Simulation summary

At the GGA-PBE level, Ge8 Mo2 Nb1 W1 (Pmmm, No. 47) (+2% uniaxial deformation along [100], cell otherwise fixed) shows an electronic density of states near the Fermi level (within about 0.4 eV) of 0.320 states/eV per atom, a strain energy of 5.032 meV per atom and a σ_uniaxial (tensile > 0) of 4.982 GPa.
According to PET-OMat-S (machine-learned potential), Hf3 N8 Nb5 (Pmm2, No. 25) has a minimum optical phonon frequency ω_min at the Γ point (imaginary modes negative) of 95.08 cm⁻¹.
At the HSE06@PBE level, ordered MoSe₁.₅Te₀.₅ (P3m1, No. 156) shows a computed energy gap of 0.82 eV. Experiment gives MoSe1.5Te0.5 (alloy, P63/mmc) an optical gap of 1.42 eV (1 layer, photoluminescence peak).
According to GGA-PBEsol, Al3 Ga3 N5 Sb1 (Cm, No. 8) has a Sb-site bond length averaged over the 4 nearest neighbours of 2.500 Å.